First-principles data

NaAlAsH [P63mc] (+2% uniaxial strain along [11-20]) was studied in PBEsol, where its frequency of the lowest Γ-point optical mode (negative values denote imaginary frequencies) equals 57.17 cm-1, its relative permittivity ε_r (electronic contribution, averaged over directions) equals 6.731 and its long-wavelength index of refraction (isotropic average) equals 2.595.
Within r²SCAN+D3(BJ)-ATM, LaNbO6Zr [P312, no. 149] (remark: without LO-TO splitting) is found to have a top zone-centre optical mode of 723 cm-1.
AgTe2Y [R3m, no. 160] was studied in HSE06, where its frequency of the lowest Γ-point optical mode (negative values denote imaginary frequencies) equals 19.21 cm-1.
BrNSrZn [R-3m, no. 166] was studied in r2SCAN (remark: doubtful), where its m_h* (harmonic average over directions) equals 4.460 m0.
Within r²SCAN+D4, SiP [P-3m1] (+0.5% biaxial strain in the (0001) plane) is found to have a V/N of 20.8 Å^3/atom. As measured, unstrained SiP (Cmc21) has a volume of 20.64 Å³/atom (293 K, diffraction).
BaGaPd [P-6m2, no. 187] was studied in vdW-DF3-opt1, where its frequency of the lowest Γ-point optical mode (negative values denote imaginary frequencies) equals 75.74 cm-1.
AlAsGa2P2 [I-4m2, no. 119] (pressurized to 3 GPa) was studied in r2SCAN, where its V/N equals 20.4 Å^3/atom.
Within PET-OMAD-S (machine-learned potential), Ir2RhV [P4/mmm, no. 123] ((110)-plane biaxial strain: +2%, cell clamped out of plane) (remark: without LO-TO splitting) is found to have a top zone-centre optical mode of 201 cm-1.
Within HSE06, ScAuZnAl [F-43m] is found to have a V/N of 17.0 Å^3/atom.
Within PBEsol, LaPdSi [P63/mmc, no. 194] is found to have a compression modulus of 99 GPa.
CPbSi [Cm, no. 8] was studied in HISS+SOC, where its V/N equals 22.4 Å^3/atom.
Within PBEsol, Mo2RuRh3Si2 [I4mm] (-1.6% uniaxial strain along [110]) is found to have a V/N of 13.2 Å^3/atom.
AgInMnTe3 [P1, no. 1] ((100)-plane biaxial strain: +3%, cell clamped out of plane) was studied in PBEsol, where its net magnetic moment μ equals 0.00 μB/atom.
CSn [P42/mnm, no. 136] (uniaxial strain ∥ [001]: +1%) was studied in HSE06 (remark: doubtful: the pseudopotential, basis or grid may have caused an error), where its calculated band gap equals 2.48 eV.
Within PBEsol, BaPRb [P63/mmc, no. 194] is found to have a formation energy of -0.68 eV/atom.
Within HSE06, O3SbSc [R3m, no. 160] is found to have a V/N of 14.9 Å^3/atom.